DFT results

crystal	symmetry	case	method	remark	theoretical smallest direct gap [eV]	experiment
Sn2PbBaO6	Pmm2, orthorhombic	biaxial ε∥ = +2%, (100) plane	HSE06@PBE	-	2.483	-
Al2InP3	P3m1, trigonal	-	r2SCAN meta-GGA	-	2.421	-
baddeleyite-type TiO2	P21/c, monoclinic	biaxial ε∥ = -1%, (010) plane	DFT (PBEsol)	-	2.238	unstrained TiO2 (anatase, I41/amd): smallest direct gap 3.98 eV (experiment quoted from earlier work)
CdI2-type SnSe2	-	-	HSE06 hybrid DFT	-	1.374	smallest direct gap 1.62 eV (CdI2 type (C6), direct transition, optical absorption)
GeHf3O8	Pmmm, orthorhombic	-	DFT (PBE)	doubtful	1.399	-
anti-K2NiF4-type Ba4As2O	-	biaxial ε∥ = +1.6%, (100) plane	HSE06@PBE	-	1.259	-
AlInP2	P3m1, trigonal	+1% uniaxial strain parallel to [1-100]	HSE06@PBE	-	2.072	In0.5Al0.5P (zincblende random alloy, F-43m): smallest direct gap 2.6 eV (film, low-temperature optical absorption)
In2BrI	Cm, monoclinic	biaxial ε∥ = +2%, (001) plane	HSE06@PBE	doubtful: the k-points may have missed a band edge, or a crossing of bands	1.048	-
tetragonal TiPbO3	-	+3% uniaxial strain parallel to [100]	HSE06 hybrid DFT	-	3.874	-
SnMgSeTe	P3m1	on the lattice of PbMgSeTe	DFT (PBE)	-	1.457	-
GaInN2	R3m, rhombohedral	-1% uniaxial strain parallel to [0001]	HSE06@PBE	-	1.233	In0.5Ga0.5N (alloy, wurtzite, P63mc): band gap 1.75 eV (film, 295 K, optical absorption)
Cu2InScO4	C2/m	-	DFT (PBE)	-	1.006	-
tetragonal scheelite NaO4I	-	pressure: 6 GPa	HSE06@PBE	-	3.861	-
BiCl3	Pm-3m, cubic	biaxial ε∥ = +1%, (001) plane	HSEsol	-	1.584	-
elpasolite (AlNaK2F6)	-	biaxially strained by +1.5% in the (111) plane, cell otherwise fixed	HSE06@PBE	-	8.869	-
2H-GaCuO2	P63/mmc, hexagonal	-	HSE06+D3(BJ)-ATM	-	3.489	GaCuO2 (Pna21): optical gap 1.47 eV (at an unstated temperature, by diffuse reflectance, on a powder)
Mg6N2PSb	P4/mmm	-	DFT (PBEsol)	-	1.231	-
Al8As5Sb3	Cm	on the lattice of Ga8As5Sb3	DFT (PBE)	-	0.624	-
BePbF4	Pnma	at 2 GPa	HSE06@PBE	-	6.569	-
TiZrSr2O6	I4/m, tetragonal	-2.25% uniaxial strain parallel to [110]	rev-vdW-DF2	-	2.694	-
Sn3SrBa2O9	P4/mmm, tetragonal	-	LDA+U	-	1.142	-
willemite-II Si3N4	-	biaxial ε∥ = -4.5%, (110) plane	GLLB-SC	-	6.468	unstrained Si3N4 (γ, spinel, Fd-3m): band gap 5.05 eV (direct)
tetragonal ZrOS	-	biaxial ε∥ = -1.5%, (001) plane	HSE06@PBE	-	1.763	-
C40 WSi2	-	biaxially strained by +2% in the (11-20) plane, cell otherwise fixed	HSE06 hybrid DFT	-	1.044	-
Ti3HfO8	P2, monoclinic	+1% uniaxial strain parallel to [001]	DFT-LDA	-	2.620	-
Ca2Br3Cl	Pm, monoclinic	-	HSE06@PBE	-	5.954	-
ZrHfO4	Pmmn, orthorhombic	biaxial ε∥ = +1.5%, (001) plane	PBE0@PBE	-	6.806	-
AlGaTe2	-	nanosheet, biaxial in-plane strain ε = +1.6%	PBE0@PBE	-	3.391	-
SnTiPbSrO6	Pmmm, orthorhombic	-	HSE06 hybrid DFT	-	4.074	-
CdI2-type HfSe2	-	biaxial ε∥ = -1.5%, (0001) plane	HSE03	-	1.742	unstrained HfSe2 (1T, P-3m1): smallest direct gap 2.02 eV (reflectivity)
ZnSc2SiO6	P21/c, monoclinic	+2.25% shear deformation between [100] and [010]	WC	-	4.324	-
Sn4S5Se3	Cm, monoclinic	-3.6% uniaxial strain parallel to [010]	HSE06@PBE	-	0.943	unstrained SnS1.25Se0.75 (alloy, P-3m1): optical gap 1.71 eV (300 K, piezoreflectance)